With rev-vdW-DF2, we obtain for SnZrVS6 (P3m1) a largest on-site spin moment of 1.141 Bohr magnetons. With r2SCAN, we obtain for hexagonal Gd2O2S (+0.75% biaxial strain in the (11-20) plane) a largest on-site spin moment of 6.753 Bohr magnetons. When unstrained Gd2O2S (P-3m1) is measured, the ordered moment is 6.78 μB (powder, for Gd, 1.8 K, magnetisation plateau above 12 T). Calculations on monoclinic Mo2Y5O12 (C2/m, monoclinic) (+3% uniaxial strain along [100], other dimensions held) with PBEsol yield a largest on-site spin moment of 0.316 Bohr magnetons, an energy difference ΔE with respect to the unstrained lattice of 9.846 meV per atom and a σ (uniaxial, tension positive) of 8.359 GPa. Calculations on cubic ReRb2Cl6 (Fm-3m, cubic) with PBEsol yield a largest on-site spin moment of 2.292 Bohr magnetons and a median photon energy of the optical transitions of 8.188 eV. Calculations on CsNaMnCl4Br2 (I-4m2) with PBEsol+U yield a largest on-site spin moment of 3.571 Bohr magnetons. With HSE06, we obtain for monoclinic MnCuNaSe2 (Cm, monoclinic) (+1.6% biaxial strain in the (001) plane, other dimensions held) a largest on-site spin moment of 4.405 Bohr magnetons. Calculations on monoclinic MnS6F2 (C2/m, monoclinic) with r2SCAN+rVV10 yield a largest on-site spin moment of 4.555 Bohr magnetons. With r2SCAN+rVV10, we obtain for KMn2Br7 (Cmmm) (remark: not the ground state) a largest on-site spin moment of 3.910 Bohr magnetons. Calculations on orthorhombic SnFeAg2S4 (Fmm2, orthorhombic) with HSE06 yield a largest on-site spin moment of 3.429 Bohr magnetons. Calculations on rutile NiF2 (P4_2/mnm, tetragonal) with PBEsol+SOC (remark: not the ground state) yield a largest on-site spin moment of 1.696 Bohr magnetons and a maximum absolute local orbital moment of 0.158 Bohr magnetons. Experimentally, it has an ordered moment of 2 μB (rutile, for Ni). With vdW-DF-C09, we obtain for OsS2Cl12 (C2/m) (on the lattice of OsS2Br12) a largest on-site spin moment of 1.313 Bohr magnetons. Calculations on SrAg2IrF8 (P2/m) with HSE06 yield a largest on-site spin moment of 0.805 Bohr magnetons.